Calculated properties

[r²SCAN] cobalt monoboride (CoB) in No. 62, Cu in dilute solid solution (remark: it replaces Co): heat of solution ΔH_sol at the solubility limit = 0.60 eV, relaxation volume ΔV_rel = 1.9 Å³ per solute atom
[DD-RSH-CAM] ZrSnF6 in No. 13, tin interstitial: charge-state transition level (2+/4+) referenced to the VBM = 2.22 eV, charge-state transition level (2+/4+) under the CBM = 4.35 eV, charge-state transition level (0/2+) referenced to the VBM = 3.63 eV, charge-state transition level (0/2+) under the CBM = 2.95 eV, charge-state transition level (-/0) referenced to the VBM = 4.87 eV, charge-state transition level (-/0) under the CBM = 1.70 eV
[r2SCAN+rVV10 with HSE06 band edges] BiI3 in P-31m, Mg on Bi's site, in equilibrium with the phases into which the crystal would decompose (remark: further charges may be stable): defect formation energy at mid-gap = 0.57 eV
[r²SCAN] Hf3Si2 (110) in No. 127, Si-terminated, with Hf2Si2 beneath: work function φ = 4.57 eV
[PBE0] corundum (aluminum(III) oxide), defect pair of a gallium-on-aluminum substitution and copper in an interstitial position (remark: the host may rearrange around Ga_Al–Cu_i(-1); the host may rearrange around Cu_i(-1)): association energy (positive = bound) for Ga(Al)⁰ + Cu(i)⁻ → (Ga(Al)–Cu(i))⁻ = 1.70 eV
[r2SCAN with HSE06 band edges] AgZn2AlSe4 in No. 121, vacant aluminum site (remark: further charges may be stable): number of unpaired electrons (q = +1) = 0.00, number of unpaired electrons (q = 0) = 1, number of unpaired electrons (q = -1) = 2, number of unpaired electrons (q = -2) = 1, number of unpaired electrons (q = -3) = 0.00
[r²SCAN] fct iron platinum: Fe local moment = 3.29 μ_B, Pt local moment = 0.40 μ_B; vs experimental value: ordered moment 2.8 μB (for Fe, by neutron diffraction, on a bulk sample)
[HSE] Sc3In3ZrSe8 in No. 166, nitrogen-on-selenium substitution, 18h site at (0.17, 0.83, 0.57): charge-state transition level (-/0) referenced to the VBM = 0.00 eV, charge-state transition level (-/0) under the CBM = 0.29 eV
[HSE] In3GaO6 in Ia-3, (111) surface, ending in 3 O over 3 O and 6 O, from the bulk band edges: CBM depth below vacuum = 4.77 eV
[r2SCAN with HSE06 band edges] ordered Cd0.25Zn0.75S in No. 215, hydrogen in an interstitial position, at the defect's most favorable μ limit: defect formation energy at mid-gap = 1.71 eV
[r2SCAN+U] CsMnF4 (110) in No. 85, F-terminated, with CsMnF2 beneath, from the bulk band edges: E_vac − E_VBM = 6.24 eV
[r2SCAN+rVV10] YAlSe3 (20-1) in No. 6, terminated by Se (out of AlSe2), with Se and Y beneath: work function φ = 4.07 eV